{"compound": "ordered Sn0.1Si0.9", "space_group": "R3m, no. 160", "method": "GFN1-xTB (tight binding)", "cell volume per atom [Å³/atom]": 22.8}
{"compound": "rock-salt VC", "method": "SCAN", "cell volume per atom [Å³/atom]": 8.9, "experiment": "volume 9.14 Å³/atom (diffraction)"}
{"compound": "CoNi3Si4", "space_group": "R3", "system": "-1% biaxial strain in the (0001) plane", "method": "MACE-MPA-0 (machine-learned potential)", "cell volume per atom [Å³/atom]": 10.9}
{"compound": "Co3PtGeSi3", "space_group": "R3, no. 146", "system": "+1.5% biaxial strain in the (11-20) plane", "method": "PET-OMat-S (machine-learned potential)", "cell volume per atom [Å³/atom]": 12.4}